First-principles data

[r2SCAN meta-GGA] Cu6CrO8 [#2]: ΔH_f = -0.97 eV atom⁻¹
[r2SCAN meta-GGA] cubic Laves phase YRh2: ΔH_f = -0.77 eV atom⁻¹ [measured: formation enthalpy = -196.2 kJ/mol (powder, direct synthesis calorimetry at 1473 K)]
[r2SCAN meta-GGA] La11Mg9Ag4 [#65]: ΔH_f = -0.18 eV atom⁻¹
[r2SCAN meta-GGA] ZrNb2O6 [#136], nonmagnetic calculation: ΔH_f = -3.02 eV atom⁻¹
[DFT (PBEsol)] orthorhombic IrSi: ΔH_f = -0.73 eV atom⁻¹ [measured: formation enthalpy = -129 kJ/mol]
[r2SCAN meta-GGA] CaMg3Si4O12 [#5]: ΔH_f = -3.12 eV atom⁻¹
[r2SCAN meta-GGA] HfTiSb [Pnma]: ΔH_f = -0.59 eV atom⁻¹
[r2SCAN meta-GGA] Fe3Co5 [#65]: ΔH_f = -0.15 eV atom⁻¹
[r2SCAN meta-GGA] Mn2Co2Al7 [#12]: ΔH_f = -0.30 eV atom⁻¹
[r2SCAN meta-GGA] FeGe2 [#140]: ΔH_f = 0.09 eV atom⁻¹
[r2SCAN+rVV10] CrSe2 [P-3m1]: ΔH_f = -0.65 eV atom⁻¹
[r2SCAN meta-GGA] cubic double perovskite Ba2MgWO6: ΔH_f = -3.02 eV atom⁻¹
[r2SCAN meta-GGA] TlCuMnS2 [I-4m2]: ΔH_f = -0.68 eV atom⁻¹
[r2SCAN meta-GGA] SrCo2Ge2 [#139]: ΔH_f = -0.36 eV atom⁻¹
[r2SCAN meta-GGA] B2 ScIr: ΔH_f = -1.12 eV atom⁻¹ [measured: formation enthalpy = -179.4 kJ/mol (powder, direct synthesis calorimetry)]
[r2SCAN+U] ScV2O6 [#30]: ΔH_f = -2.83 eV atom⁻¹